Calculated properties

Y2Al3Si2 (space group C2/m) (-3.6% equibiaxial strain in (100), other strain components zero) was studied in DFT (PBEsol), where its calculated band gap equals 0.00 eV. KBiF6 (space group R-3) was studied in HSE06 hybrid DFT, where its calculated smallest direct gap equals 5.484 eV, its shear modulus (Hill average) equals 5.10 GPa, its Young's modulus (Hill average) equals 13.40 GPa, its elastic constant C11 equals 22.66 GPa, its elastic constant C12 equals 11.96 GPa and its elastic constant C13 equals 5.69 GPa. Within rVV10, C6H4S4 (space group P21/c) is found to have a volume of 13.6 Å³/atom. In the lab, it shows a volume of 13.96 Å³/atom (150 K, diffraction). Pd6CuIn2 (space group C2/m) was studied in PET-OMat-S (machine-learned potential), where its volume equals 16.1 Å³/atom.